DFT results

With DFT-r2SCAN, we obtain for the (100) Mo4 Ta2 Ti1 W2 surface (C2/m) (6.4-Å-thick slab) a calculated band gap of 0.00 eV.
Calculations on a neutral In_Zn center in Ag1 In1 Zn1 (P3m1) (supercell size: 27 atoms, reference: pure elements) with DFT-r2SCAN (remark: doubtful) yield an E_form of -0.13 eV.
With rev-vdW-DF2, we obtain for Ni1 Pd9 Sn2 (P4/mmm) (remark: not the ground state; doubtful) an average DOS within approximately ±0.4 eV of the Fermi level of 1.058 states/eV per atom.
With DFT-r2SCAN, we obtain for a Sc_Nb center in A15 Nb₃Ge (doped with 8.33% scandium) a length of lattice vector a of 5.170 Å, a mean distance between the dopant and its 14 nearest neighbours of 3.028 Å and a change in average atomic volume of 1.306 %.
With DFT-r2SCAN, we obtain for Sb substituting for Te in Rb3TeF (Pm-3m) (1 in 7) a length of lattice vector a of 5.535 Å, a mean distance between the dopant and its 12 nearest neighbours of 3.941 Å and a change in average atomic volume of 0.658 %.
Calculations on a neutral H interstitial in Pt4S4Se3Te (P3m1) (36-atom cell, from the pure elements) with vdW-DF3-opt1 (remark: doubtful: it includes the strain energy of another functional's geometry) yield an E_form of 0.38 eV.
With DFT-HSE06, we obtain for a Ru_Cu center in stannite Cu₂HgSiTe₄ (1-in-8 replacement) a calculated occupied-unoccupied gap of 0.000 eV.
With DFT (LDA), we obtain for a Ni_Rh center in Mg6 Pt1 Rh2 (P3̄m1) (1-in-8 replacement) an average DOS within approximately ±0.4 eV of the Fermi level of 0.360 states/eV per atom.
Calculations on In3 Te4 (R3̄m) with r2SCAN+rVV10 yield an average DOS within approximately ±0.4 eV of the Fermi level of 0.223 states/eV per atom.
With DFT-r2SCAN, we obtain for a N_O center (site 4 of 4) in Cu3 Nb2 O8 (P1̄) (1-in-16 replacement) (remark: not the ground state) a calculated largest energy gap near the Fermi level of 1.194 eV and a calculated occupied-unoccupied gap of 0.355 eV. As measured, Cu3 Nb2 O8 (P-1) has a band gap of 2.5 eV (film, 145 nm, 295 K, UV-vis absorption edge).
With SCAN+rVV10, we obtain for Ge8 Se7 Sn1 (P1) (two widely spaced dopants) (remark: doubtful: it includes the strain energy of another functional's geometry) a binding energy Eb of the defect pair (negative for attraction) of -0.239 eV.
Calculations on Hf1 Pt2 (I4/mmm) with DFT-PBEsol (remark: without LO-TO splitting) yield a highest Γ-point phonon frequency of 153 cm^-1.
With DFT-r2SCAN, we obtain for Co3 Cu2 (Cm) a length of lattice vector a of 9.311 Å, a b lattice parameter of 2.469 Å and a c lattice constant of 9.664 Å.
Calculations on the (100) D023 MgAg₃ surface (I4/mmm) (4.1-Å-thick slab) with r2SCAN+rVV10 (remark: doubtful: it includes the strain energy of another functional's geometry) yield a γ_surf of 1.23 J m-2.
Calculations on Pt5 Rh1 (P4/mmm) with DFT-r2SCAN yield a length of lattice vector a of 2.762 Å and a c lattice constant of 11.82 Å.
With r2SCAN+D3(BJ), we obtain for a sheet of PtTeSe4 (P-1) (1 layer) (remark: doubtful) an electron effective mass m* of 0.55 m_e.